{"compound": "SrCaO2", "space_group": "R-3m, rhombohedral", "system": "-3% (11-20) biaxial strain", "method": "DFT-PBEsol", "calculated energy gap [eV]": 3.10}
{"compound": "SnSb4Te7", "space_group": "P-3m1, trigonal", "method": "hybrid DFT (HSE06)", "calculated energy gap [eV]": 0.40}
{"compound": "Mg3CdZr4Zn4", "space_group": "I4mm, tetragonal", "method": "SOGGA11", "calculated energy gap [eV]": 0.00}
{"compound": "K2Na2HgAs2", "space_group": "R-3m, rhombohedral", "method": "evGW@r2SCAN", "calculated energy gap [eV]": 2.00}
{"compound": "α-V2O5", "system": "uniaxial strain ε = +1.5% along [010]", "method": "hybrid DFT (HSE06)", "remark": "doubtful: it relaxed to a cell whose proportions differ from the given one's by over 8%", "calculated energy gap [eV]": 3.75, "expt.": "unstrained V2O5 (orthorhombic layered (Pmmn)): optical gap = 2.38 eV (optical reflectance)"}
{"compound": "YCoBN", "space_group": "P4/nmm, tetragonal", "method": "vdW-DF-cx", "calculated energy gap [eV]": 0.00}
{"compound": "RuAl", "space_group": "P42/mmc", "method": "hybrid DFT (HSE06)", "calculated energy gap [eV]": 0.00, "expt.": "RuAl (Pm-3m): band gap = 0 eV (metallic, no gap)"}
{"compound": "MgPd3Pt2", "space_group": "P-3m1, trigonal", "system": "fixed MgPd3Ag2 cell", "method": "hybrid DFT (HSE06)", "calculated energy gap [eV]": 0.00}
{"compound": "InAl3SbAs3", "space_group": "P3m1", "method": "SCAN", "calculated energy gap [eV]": 0.66}
{"compound": "BaCo2Sn2", "space_group": "I4/mmm, tetragonal", "system": "fixed BaIr2Sn2 cell", "method": "hybrid DFT (HSE06)", "calculated energy gap [eV]": 0.00}
{"compound": "BAlAs2", "space_group": "Pmm2, orthorhombic", "system": "-3% (001) biaxial strain", "method": "SCAN+rVV10", "calculated energy gap [eV]": 0.41}
{"compound": "BeMgCd2Te4", "space_group": "P-42m", "system": "+1.6% biaxial strain in the (001) plane", "method": "hybrid DFT (HSE06)", "calculated energy gap [eV]": 2.32}